Simulation summary

Bi2SnGeO7 [No. 74]; SevenNet-l3i5+D3(BJ) (machine-learned potential) (remark: doubtful: the cell and its end members may not have kept one structure); formation energy referenced to the Fd-3m phases of Bi2Sn2O7 and Bi2Ge2O7 0.983 meV atom⁻¹
In2Ga6Se5S3 [No. 156], Cd(Ga) (site 2 of 6), doped with 16.7% cadmium; PBE+D3(BJ); length of lattice vector a 3.778 Å; avg. dopant–NN distance (4 neighbors) 2.627 Å; change in cell volume per atom 0.749 %
WSiC2 [P3m1], neutral Si-on-W antisite (site 1 of 2), 32-atom cell, from the pure elements; SevenNet-l3i5 (machine-learned potential); formation enthalpy -0.81 eV
MnSe2O6 [No. 14]; DFT (r2SCAN); length of lattice vector a 5.075 Å; lattice constant b 6.774 Å; cell length c 8.809 Å; lattice parameter β (conventional cell) 124.3 degrees [observed: a = 5.061, b = 6.66 Å (single crystal, single-crystal X-ray diffraction, on the paper's own axes)]
MnP2O6 [No. 162], neutral O(i), supercell of 27 atoms; DFT-PBE; calculated max. energy gap near EF 2.386 eV; calculated gap between the highest occupied and lowest unoccupied levels 2.386 eV
InCo [Pm-3m]; DFT-PBEsol; density of electronic states g(E) within roughly 0.2 eV on either side of the Fermi level 0.685 states/eV per atom; ⟨vF⟩ 3.373 10⁵ m/s; spin polarisation near the Fermi level 31.41 %; maximum local spin moment 0.348 μ_B
ferroelectric LiTaO3 [No. 161]; PET-OMat-S (machine-learned potential); elastic stiffness coefficient c44 89.01 GPa; Poisson's ratio from the Hill-averaged bulk and shear moduli 0.221; isotropic aggregate VP 5.735 km s⁻¹; aggregate shear-wave velocity VS 3.434 km s⁻¹; elastic Debye temperature θD 511.4 K [observed: C44 = 94 GPa (trigonal, single crystal, constant electric field), Poisson's ratio = 0.207 (trigonal, 298 K, Hill average of measured adiabatic single-crystal elastic constants), longitudinal speed of sound = 6.2 km/s (single crystal), transverse speed of sound = 3.514 km/s (trigonal, 298 K, Hill average of measured adiabatic single-crystal elastic constants), Debye temperature = 504 K (from elastic constants, tantalum-rich crystal)]
mohite (Cu2SnS3); DFT (r2SCAN) (remark: doubtful: it includes the strain energy of another functional's geometry); formation enthalpy -0.43 eV per atom [observed: formation enthalpy = -0.4557 eV/atom (powder, measured enthalpy of 2CuS + SnS reaction)]